Computed values

A neutral Se vacancy in TiSnS2Se2 [P-3m1] (54-atom cell, from the pure elements) was studied in rVV10 (remark: doubtful), where its defect formation energy equals 0.78 eV. Within HSE06+D3, a 2D sheet of monoclinic RhSeI [#11] (2 layers) is found to have a calculated bandgap of 1.79 eV. Within r²SCAN+SOC, a monoclinic AgZn4(001) slab [#12] (16.5 Å film) is found to have an electron work function of 4.19 eV. Within PET-OMat-S (machine-learned potential), In incorporated on the Si sublattice (InSi) (site 4 of 4) in triclinic Sn4Si4CGe7 [#1] (1 in 8) is found to have a substitutional energy of 0.42 eV. Within r²SCAN+SOC, a monoclinic Zr3Ta2C5(100) slab [#12] (4.7 Å film) is found to have an electron work function of 4.79 eV. a tetragonal Nb2WSi2(100) slab [#127] (13.1 Å film) was studied in r²SCAN, where its calculated bandgap equals 0.00 eV. Within LDA, a neutral Li interstitial in ZrSnPt2S8 [P3m1] (36-atom cell, from the pure elements) (remark: doubtful: it includes the strain energy of another functional's geometry) is found to have a defect formation energy of -2.00 eV. Within PBEsol, neutral interstitial H (H_{i}) in monoclinic ZrCo3Si2 [#12] (36-atom cell, from the pure elements) is found to have a defect formation energy of -0.20 eV. In incorporated on the Ag sublattice (InAg) in tetragonal Ba2AgZn4Ge3 [#115] (1 in 4) was studied in r²SCAN+SOC, where its electronic DOS in a window of about ±0.4 eV centered on the Fermi energy equals 0.294 states/eV per atom. Within LDA, monoclinic Y4Hf2As5P [#8] (remark: doubtful: it includes the strain energy of another functional's geometry) is found to have an E_f of -1.48 eV per atom. K incorporated on the La sublattice (KLa) in tetragonal LaYIn6 [#123] (1 in 4) was studied in TM (remark: doubtful: it includes the strain energy of another functional's geometry), where its substitutional energy equals 2.52 eV. Within PBEsol, monoclinic In3BiSe [#11] is found to have an a-axis lattice constant of 6.788 Å, a b of 4.427 Å, a lattice constant c of 10.09 Å, a ρ_calc of 7.243 g cm⁻³, an average nearest-neighbor distance ⟨d_NN⟩ of 2.856 Å and an interaxial angle β in the conventional cell of 107.0 °. Within PBEsol+DMFT, tetragonal Cd4FeOSe4 [#82] is found to have a maximum long-time d-shell magnetic moment in the paramagnetic phase of 3.419 μB and a largest instantaneous d-shell magnetic moment of 3.480 μB. Within PBEsol, a monoclinic CaMnF6(010) slab [#12] (14.3 Å film) is found to have an E_surf of 0.55 J m⁻². A neutral Te-on-S antisite (site 1 of 2) in Sn4S6SeTe [R3m] (24-atom cell) was studied in r²SCAN, where its average outward relaxation of the first-neighbor shell around the defect equals 0.060 Å and its maximum change in position of a host atom equals 0.097 Å. Sn substituting for Si (site 2 of 2) in Ge9Si2C [P3m1] (1 in 6) was studied in PBEsol, where its electronic DOS in a window of about ±0.4 eV centered on the Fermi energy equals 0.127 states/eV per atom. a rhombohedral CaAu2Al(11-20) slab [#166] (4.5 Å film) was studied in r²SCAN, where its average nearest-neighbor distance ⟨d_NN⟩ equals 2.644 Å, its z_max − z_min of the slab's atomic positions equals 2.765 Å and its minimum nearest-neighbour distance equals 2.571 Å. Measurements on V2O5 (Pmmn) find an electron affinity of 6.46 eV. an α-V2O5(100) slab [#59] (3.5 Å film) was studied in HSE06, where its electron affinity (EA) equals 4.63 eV. In the lab, LiSH (Ama2) shows a volume of 15.90 Å³/atom (diffraction). LiSH [Ama2] was studied in AM05, where its cell volume per atom equals 16.1 Å^3/atom. Within PBEsol+DMFT, the (110) surface of VCrRuGa [F-43m] (6.3 Å film) is found to have a maximum long-time d-shell magnetic moment in the paramagnetic phase of 3.731 μB and a largest instantaneous d-shell magnetic moment of 3.933 μB. Within HSE06, the (110) surface of SrPb2F6 [Immm] (10.1 Å film) is found to have an electron affinity (EA) of 1.73 eV. Within LDA, a neutral Mg vacancy (site 1 of 2) in Mg2CdZn3O6 [Pm] (24-atom cell) is found to have a cell spin magnetic moment of 0.000 μB and a largest atomic spin magnetic moment of 0.000 μB. an orthorhombic Ni2VP3(110) slab [#26] (9.0 Å film) was studied in r²SCAN, where its average nearest-neighbor distance ⟨d_NN⟩ equals 2.232 Å, its z_max − z_min of the slab's atomic positions equals 9.144 Å and its minimum nearest-neighbour distance equals 2.168 Å. Within HISS, hexagonal La3MnGaSe7 [#173] (remark: not the ground state) is found to have a calculated largest E_g near the Fermi energy of 2.904 eV, a calculated HOMO-LUMO energy gap ΔE_HL of 2.904 eV and a largest atomic spin magnetic moment of 4.607 μB. A neutral C vacancy (site 1 of 3) in Ge8Si5C3 [Cm] (48-atom cell, from the pure elements) was studied in r²SCAN+rVV10, where its defect formation energy equals -0.47 eV. monoclinic In3GaSe3S [#6] was studied in TM, where its electron band mass equals 0.13 m_0. Experiment gives WO3 (P21/c) a band gap of 2.8 eV (n-type). Within DD-PBE0, tetragonal WO3 [#129] is found to have a calculated largest E_g near the Fermi energy of 1.855 eV and a calculated HOMO-LUMO energy gap ΔE_HL of 1.855 eV. A (101) film of W2Cr (about 12 Å thick ({310} on the underlying cubic axes), with Mo for the outermost W) was studied in rMS-RPBEl, where its electron work function equals 3.32 eV. Within LDA, Pd substituting for Rh (next to 12 Rh) in YRh7 [Fm-3m] (1 in 28) is found to have an electronic DOS in a window of about ±0.4 eV centered on the Fermi energy of 1.071 states/eV per atom. Within HSE06, Sb incorporated on the As sublattice (SbAs) in rhombohedral GeAs2Te4 [#166] (1 in 8) (remark: doubtful: it includes the strain energy of another functional's geometry) is found to have a substitutional energy of -0.32 eV. Within Stillinger-Weber (force field), tetragonal Hg5SeTe4 [#82] is found to have a compression modulus of 44 GPa. P incorporated on the O sublattice (PO) (site 3 of 3) in rhombohedral Ba3La4O9 [#146] (1 in 18) was studied in PBEsol+D3(BJ) (remark: doubtful: it includes the strain energy of another functional's geometry), where its substitutional energy equals 5.49 eV.